Calculated properties

At the revPBE level, Pb₂OFCl(110) (Cmme, #67) (film thickness 10.6 Å) shows a calculated lowest direct bandgap of 2.829 eV.
At the PBE0@PBE level, ordered Cd₀.₅Zn₀.₅Te(100) (Pmn2₁, #31) (film thickness 6.8 Å) shows a calculated lowest direct bandgap of 3.389 eV.
According to GLLB-SC, Hf2TiS6 (C2/m) has a calculated lowest direct bandgap of 1.300 eV.
According to LDA, the (010) surface of HfZrO4 (Pc) (5.0 Å film) has a calculated lowest direct bandgap of 3.428 eV.
At the HSE06@PBE level, corundum-type In₂O₃(0001) (film thickness 4.9 Å) shows a calculated lowest direct bandgap of 2.604 eV. Experimentally, bulk In2O3 (cubic, Ia-3) has a band gap of 2.8 eV.
According to r²SCAN, a freestanding sheet of BN (P-6m2, #187) (number of layers: 2) has a calculated lowest direct bandgap of 5.211 eV. When BN (hexagonal (h-BN), P63/mmc) is measured, the smallest direct gap is 6.4 eV (film, 300 K, photocurrent spectroscopy).
At the HSE06@PBE level, In₂AlGaSe₂Te₂ (Pm, #6) shows a calculated lowest direct bandgap of 0.841 eV.
According to HSE06@PBE, wurtzite GaAs(10-10) (film thickness 3.4 Å) has a calculated lowest direct bandgap of 2.637 eV. When bulk GaAs (F-43m) is measured, the band gap is 1.42 eV (300 K, bulk).
At the HSE06@PBE level, Au₂O₃(010) (Fdd2, #43) (film thickness 6.4 Å) (remark: doubtful: the step to a band edge, which was taken from another method's bands, may not hold here) shows a calculated lowest direct bandgap of 1.066 eV.
At the HSEsol level, a freestanding sheet of Sn₃S₂Se₄ (Cm, #8) (number of layers: 2) shows a calculated lowest direct bandgap of 1.326 eV.
At the LDA level, a freestanding sheet of ordered GeS₀.₅Se₀.₅ (P2₁/m, #11) (number of layers: 3) shows a calculated lowest direct bandgap of 1.113 eV. Experiment gives bulk GeS0.5Se0.5 (alloy, Pnma) a smallest direct gap of 1.38 eV (polarised absorption and photoreflectance).
At the PBE0@PBE level, ordered Sn₀.₅Ge₀.₅O₂ (P2₁/c, #14) shows a calculated lowest direct bandgap of 2.696 eV.
At the PBEsol level, SrBiO₂I(100) (Cmcm, #63) (film thickness 8.8 Å) shows a calculated lowest direct bandgap of 1.136 eV.
According to rev-vdW-DF2, a freestanding sheet of GeSnSTe (Amm2, #38) (number of layers: 1) has a calculated lowest direct bandgap of 0.713 eV.
At the LDA (VWN) level, a freestanding sheet of 1T-SnSe₂ (P-3m1, #164) (number of layers: 1) shows a calculated lowest direct bandgap of 0.990 eV. When bulk SnSe2 (CdI2 type, P-3m1) is measured, the smallest direct gap is 1.97 eV (single crystal, 77 K, allowed direct transitions, optical absorption edge).
According to PBE0@PBE, ordered Ba₀.₅Sr₀.₅O(110) (P4/mmm, #123) (film thickness 5.4 Å) has a calculated lowest direct bandgap of 3.647 eV.